Crystal  Symmetry  Method  Calculated band gap E_g [eV]  experiment
Fe2PdO  Ima2, orthorhombic  r2SCAN meta-GGA  0.0  -
SnO2Se2Cl8  C2/c, monoclinic  HSE06 hybrid DFT  4.0  -
Na2(BF4)F  I4_1/amd, tetragonal  HSE06 hybrid DFT  8.7  -
C7H2N4O4  P2_1/c, monoclinic  r2SCAN+rVV10  1.6  -
C19H14O2S3  P-1, triclinic  HSE06 hybrid DFT  2.7  -
Sc2WRu3  Cmmm, orthorhombic  r2SCAN meta-GGA  0.0  -
CsRbNaP  P-3m1, trigonal  r2SCAN+rVV10  0.8  -
YRh2Ga3  Cmcm  r2SCAN meta-GGA  0.0  -
wolframite-type MgMoO4  P2/c  GW (G0W0 from r2SCAN)  4.3  MgMoO4 (C2/m): band gap 4.97 eV (single crystal, optical absorption edge)
CsNaPdBi2  Cmcm, orthorhombic  HSE06 hybrid DFT  0.7  -
Ag2BiAuCl6  P1, triclinic  r2SCAN+rVV10  2.7  -
C4H8CrO5  C2/c, monoclinic  HSE06 hybrid DFT  4.2  -
CoMnCrO4  P4_122, tetragonal  HSE06 hybrid DFT  3.2  -
SrCeCuSeS2  Cmcm, orthorhombic  HSE06 hybrid DFT  2.3  -
KTl3Br4  Cmmm, orthorhombic  r2SCAN+rVV10  2.5  -
C16H8Br2O4  C2/c, monoclinic  HSE06 hybrid DFT  4.3  -